Simulation summary

1. Cu₃AgPd₂ (I4/mmm, no. 139), I4/mmm order with 56% unlike pairs: r2SCAN+SOC density of electronic states g(E) within roughly 0.4 eV on either side of the Fermi level 0.270 states/eV per atom
2. S (P21/c), at 4 GPa: AK13 direction-averaged hole mass m_h (harmonic mean) 1.540 mₑ
3. Zn3N2 (P63/mmc): HSE12 computed energy gap 0.97 eV; vs experiment: Zn3N2 (cubic anti-bixbyite, Ia-3): band gap 1.15 eV (film, optical transmittance and reflectance)
4. NiPt₂Si₃ (R3m, no. 160), -2% biaxial strain in the (11-20) plane: r²SCAN cell volume per atom 15.2 Å^3/atom
5. Pb₂ZnRh₄Fe (P4/mmm, no. 123): GGA-PBEsol lowest optical phonon frequency at Γ (imaginary shown as negative) 80.79 cm⁻¹
6. Ti5Ta (P-62m): PET-OMAD-S (machine-learned potential) formation energy 0.03 eV atom⁻¹
7. La2Ni4PdSi3 (P-4m2): SevenNet-l3i5 (machine-learned potential) G_H 26.30 GPa, modulus of elasticity (Hill average) 73.53 GPa, elastic tensor component C11 157.5 GPa, elastic tensor component C12 87.50 GPa, elastic tensor component C13 106.9 GPa, elastic tensor component C33 164.3 GPa
8. Ge₄STe₃ (R3m, no. 160): r²SCAN direction-averaged hole mass m_h (harmonic mean) 0.083 mₑ
9. SrCuF6 (R-3m): SevenNet-0 (machine-learned potential) formation energy -2.16 eV atom⁻¹
10. C7H5NO5 (P-1): rVV10 computed minimum direct energy gap 2.319 eV
11. Ga7As5Sb2 (R3m): GFN1-xTB (tight binding) cell volume per atom 25.5 Å^3/atom
12. BiBa₂PO₆ (Fm-3m, no. 225): GGA-PBEsol cell volume per atom 13.4 Å^3/atom